DFT results

[r²SCAN] Ta₃Nb₂ [I4/mmm, no. 139], V(Nb)⁰, 25-atom cell: average nearest-neighbor outward relaxation at the defect site = -0.080 angstrom, largest atomic shift in the host crystal = 0.099 angstrom
[r2SCAN+rVV10] B2 ScZn [Pm-3m], (110) surface, 14.0 Å film: density of electronic states g(E) within roughly 0.2 eV on either side of the Fermi level = 0.966 states/eV per atom
[r²SCAN] AgCuAl₂Se₄ [I4̄2m, no. 121]: hole eff. mass (directional harmonic avg.) = 0.417 m₀
[HSE] Fe₃Al₂Ge [P6₃/mmc, no. 194], (101̄0)-oriented surface, 4.2 Å film (remark: doubtful: it includes the strain energy of another functional's geometry): surface formation energy = 1.49 J m-2
[r²SCAN] CrSbS3 [Pnma], Br substituting for S (next to 2 Cr and 1 Sb), 1 in 24 (remark: doubtful: the moment doesn't fit the electron count, so bands are partly filled on this k-mesh): net μ_spin per cell = 24.56 μB, largest local spin magnetic moment μ_spin = 2.953 μB
[BEEF-vdW] In₂PSb [P2₁/m, no. 11], (010)-oriented surface, 8.3 Å film (remark: doubtful): density of electronic states g(E) within roughly 0.2 eV on either side of the Fermi level = 0.416 states/eV per atom
[r2SCAN+D3(BJ)] Rb2CaZnF6 [Fm-3m], S substituting for F, 1 in 24: calculated maximum bandgap in the neighbourhood of the Fermi energy = 4.769 eV, calculated gap between the highest occupied and lowest unoccupied levels = 0.000 eV
[HSE] TaAs [P63/mmc], (10-10) surface, 8.7 Å film (remark: doubtful: it includes the strain energy of another functional's geometry): surface formation energy = 1.70 J m-2
[GGA-PBEsol] Ba₃Ga₄Si₂ [C2/m, no. 12], (110)-oriented surface, 4.0 Å film (remark: doubtful: the average over energy may be far from the value at the Fermi level itself, and can even change the other way): density of electronic states g(E) within roughly 0.2 eV on either side of the Fermi level = 0.600 states/eV per atom
[HSE] LiTaIrAl [F-43m], (110) surface, 6.5 Å film: calculated energy gap = 0.00 eV
[r²SCAN] PuRh₃ [R3̄m, no. 166] (remark: doubtful: a missing or small moment may come from starting with too little spin, or none): cell volume per atom = 15.6 Å^3/atom; vs lab value: PuRh3 (Pm-3m): volume = 16.11 Å³/atom (diffraction)
[r2SCAN+D3(BJ)] Bi₂In₂Sb₂Te₉ [Cm, no. 8], sheet, 1 layer (remark: doubtful): E_vac − E_CBM = 4.79 eV
[PET-OMat-S (machine-learned potential)] Ni₂Cu₇ [P6̄2m, no. 189]: elastic constant C44 = 17.28 GPa, ν_VRH = 0.379
[r²SCAN] Ti₈C₂N [C2/m, no. 12]: cell volume per atom = 13.9 Å^3/atom
[SG4] LaGe3 [R-3m], neutral He interstitial, 48-atom cell: density of electronic states g(E) within roughly 0.4 eV on either side of the Fermi level = 0.477 states/eV per atom
[PET-OMAD-S (machine-learned potential)] Ti3ZnN [P63/mmc], neutral Ti vacancy, 30-atom cell, from the pure elements: ΔEf = 2.90 eV
[HSE] Ti₆GaN [R3̄, no. 148], (112̄0)-oriented surface, 7.7 Å film: density of electronic states g(E) within roughly 0.2 eV on either side of the Fermi level = 0.706 states/eV per atom
[HSE] W₂TiMoTe₈ [P3m1, no. 156] (remark: doubtful: the average over energy may be far from the value at the Fermi level itself, and can even change the other way): density of electronic states g(E) within roughly 0.4 eV on either side of the Fermi level = 0.118 states/eV per atom
[r2SCANh] Ge6SSeTe4 [P3m1], Sn substituting for Ge (site 3 of 6), 16.7% Sn: calculated maximum bandgap in the neighbourhood of the Fermi energy = 0.545 eV, calculated gap between the highest occupied and lowest unoccupied levels = 0.545 eV
[r²SCAN] MgMnCr₄Se₈ [F4̄3m, no. 216]: a-axis lattice constant = 10.69 angstrom
[HISS] copper molybdate [Cmcm, no. 63], Oᵢ⁰, 36-atom cell (remark: doubtful): calculated maximum bandgap in the neighbourhood of the Fermi energy = 4.306 eV
[GGA-PBEsol] CrPd9Au2 [P4/mmm], Zn substituting for Au, 1 in 4 (remark: not the ground state): density of electronic states g(E) within roughly 0.4 eV on either side of the Fermi level = 1.161 states/eV per atom, spin polarisation near the Fermi level = 19.81 %, largest local spin magnetic moment μ_spin = 2.728 μB
[HSE] LuAuAl [P31m, no. 157], Y(Lu), 1 in 9: substitution energy = -0.09 eV
[r2SCAN+rVV10] YScCSe [R3m], (11-20) surface, 8.9 Å film: calculated minimum direct energy gap = 0.848 eV
[GGA-PBEsol] NaCuF3 [Pnma], (001) surface, 10.7 Å film (remark: doubtful): electron work function = 6.09 eV
[r²SCAN] TiVAs [P4/nmm, no. 129], (101)-oriented surface, 9.5 Å film: electron work function = 2.94 eV
[GGA-PBEsol] Ti3Mo2Zn [P4/mmm], (101) surface, 6.0 Å film: surface formation energy = 2.50 J m-2
[MACE-MPA-0 (machine-learned potential)] YAlCO [R-3m], (11-20) surface, 6.9 Å film: surface formation energy = 1.52 J m-2
[r2SCAN+rVV10] Zr3Si3N8 [R3], Ge substituting for N (next to 3 Zr), 1 in 16: net μ_spin per cell = 1 μB, largest local spin magnetic moment μ_spin = 0.109 μB
[r2SCAN+D3(BJ)-ATM] Ca₅Mg [P4/mmm, no. 123], Oᵢ⁰, 24-atom cell, Ca-rich: ΔEf = -5.70 eV
[HSE] Cd₃Hg₂S₄Te [Imm2, no. 44], (100)-oriented surface, 8.5 Å film: surface formation energy = 0.26 J m-2
[PET-MAD-S 1.6 (machine-learned potential)] Cs₂SnCl₂At₂ [I4/mmm, no. 139], Br(Cl), 1 in 10: substitution energy = 0.33 eV